First-principles data

According to GGA-PBEsol, the (001) surface of alpha-Cu3V2O8 in P-1 (18.2 Å film) has a net magnetization of 0.08 Bohr magnetons per atom.
At the r2SCAN+D3(BJ) level, As replacing Se (AsSe) (site 3 of 4) in 4Ha-tantalum diselenide (site fraction 1/24) shows a density of electronic states g(E) within roughly 0.4 eV on either side of the Fermi level of 0.640 states/eV per atom.
At the r2SCAN meta-GGA level, the (001) surface plane of La<sub>6</sub>CN<sub>2</sub> in P-1 (8.3 Å thin film) (remark: doubtful: it includes the strain energy of another functional's geometry) shows a surface energy σ of 0.66 J/m².
At the GGA-PBEsol level, the (100) surface plane of CaMnRuSi<sub>2</sub> in I-4m2 (4.0 Å thin film) shows a net magnetization of 0.73 Bohr magnetons per atom.
According to PBEsol+DMFT, Fe<sub>2</sub>Co<sub>4</sub>SiGe<sub>3</sub> in Pmm2 has a max. long-lived d moment (PM state) of 1.905 Bohr magnetons and a largest instantaneous d-shell moment m<sub>inst</sub> of 2.345 Bohr magnetons.
At the HSE06 hybrid DFT level, neutral interstitial B (B<sub>i</sub>) in CoAl<sub>11</sub> in P-3m1 (cobalt-rich, 48 atoms/cell) (remark: doubtful: it includes the strain energy of another functional's geometry) shows a formation enthalpy of 1.08 eV.
At the MACE-MPA-0 (machine-learned potential) level, Au replacing In (AuIn) in zinc-blende indium(III) antimonide in F-43m (site fraction 1/16) shows a ΔE<sub>sub</sub> of 0.28 eV.
At the PET-OMat-S (machine-learned potential) level, Ir replacing Co (IrCo) in Ba<sub>2</sub>CoZnN in P4/mmm (site fraction 1/6) shows a ΔE<sub>sub</sub> of -0.73 eV.
According to r2SCAN-L, a neutral O vacancy (site 4 of 9) in BaPb2Ti3O9 in Pm (30-atom cell) (remark: doubtful: the moment doesn't fit the electron count, so bands are partly filled on this k-mesh) has a total spin magnetic moment of the cell of 0.657 Bohr magnetons and a highest spin moment of any atom of 0.106 Bohr magnetons.
According to r2SCAN-L, the (110) surface of Hf5Zn in P4/mmm (8.9 Å film) (remark: doubtful: it includes the strain energy of another functional's geometry) has a surface energy σ of 1.77 J/m².
At the MACE-MPA-0 (machine-learned potential) level, a neutral Te vacancy (VTe) (site 2 of 2) in Y<sub>8</sub>CuTe<sub>4</sub>Se<sub>3</sub> in R-3m (32-atom supercell, referenced to the pure elements) shows a formation enthalpy of 3.56 eV.
At the GAM level, ScVO4 in Cmcm shows an atomic volume of 13.5 Å3/atom. In experiments on ScVO4 (I41/amd), the volume is 11.72 Å³/atom (diffraction).
According to WC, Mo replacing Sb (MoSb) in KB<sub>2</sub>SbO<sub>6</sub> in R-3 (site fraction 1/4) has a total spin magnetic moment of the cell of 1 Bohr magnetons and a highest spin moment of any atom of 0.771 Bohr magnetons.
At the r2SCAN meta-GGA level, a neutral Ir vacancy (VIr) in Y<sub>2</sub>IrRh in P4/mmm (supercell size: 32 atoms) shows an average outward displacement of the defect's nearest neighbors of 0.000 Å and a max. displacement of host atoms of 0.011 Å.
At the HSE06 hybrid DFT level, BaFeO6I in P312 (remark: not the ground state) shows a calculated band gap of 3.07 eV.
According to GGA-PBEsol, Co2TbB2 in I4/mmm, No. 139 (remark: not the ground state) has an atomic volume of 11.3 Å3/atom.
At the GGA-PBEsol level, Co replacing Ni (CoNi) in UNi<sub>4</sub>Zn in F-43m (site fraction 1/16) shows a density of electronic states g(E) within roughly 0.4 eV on either side of the Fermi level of 1.296 states/eV per atom.
At the LAK level, Ga replacing B (GaB) in MgRh<sub>3</sub>B in Pm-3m (doped with 25% gallium) shows a density of electronic states g(E) within roughly 0.4 eV on either side of the Fermi level of 0.762 states/eV per atom.
According to GGA-PBEsol, the (10-10) surface plane of CaMgCu in P-62m (19.5 Å thin film) has an electron work function of 2.86 eV.
At the GGA-PBEsol level, a neutral Pd vacancy (VPd) in Y<sub>5</sub>PdCu<sub>4</sub> in P4/mmm (40-atom supercell, referenced to the pure elements) shows a formation enthalpy of 2.17 eV.
At the HSE06 hybrid DFT level, a neutral Ge vacancy (site 11 of 14) in SnGe14C in P3m1 (48-atom cell) shows a density of electronic states g(E) within roughly 0.4 eV on either side of the Fermi level of 0.135 states/eV per atom.
At the HSE06 hybrid DFT level, P replacing Ag (PAg) in chalcopyrite silver aluminium telluride (site fraction 1/8) shows a ΔE<sub>sub</sub> of 2.72 eV.
According to MACE-MPA-0+D3(BJ) (machine-learned potential), a free-standing 2D crystal of HfSeH<sub>2</sub> in R-3m (N = 2 layers) has a cleavage energy E<sub>cl</sub> of 0.70 J/m².
At the vdW-DF2 level, the (100) surface plane of ScCo<sub>2</sub>BSi in I4mm (5.4 Å thin film) shows an electron work function of 4.13 eV.